* RbVO3 in Pbcm: HSE theoretical band gap 4.79 eV [measured: band gap = 3.1 eV (powder, 295 K, diffuse reflectance)]
* CaMg3O4 in Pm-3m: HSE theoretical band gap 5.29 eV
* LuScO3 in P63cm: r²SCAN theoretical band gap 3.37 eV
* Cd2K3SbO6 in C2/m: HSE theoretical band gap 3.32 eV
* ZnGeTeO6 in P312: r2SCAN+rVV10 theoretical band gap 2.73 eV
* AlZr4C3 in P63/mmc: r²SCAN theoretical band gap 0.00 eV
* Hg2In5Te2 in Cmce: r2SCAN+rVV10 theoretical band gap 0.00 eV
* GaAlSb2 in R3m: HSEsol theoretical band gap 1.04 eV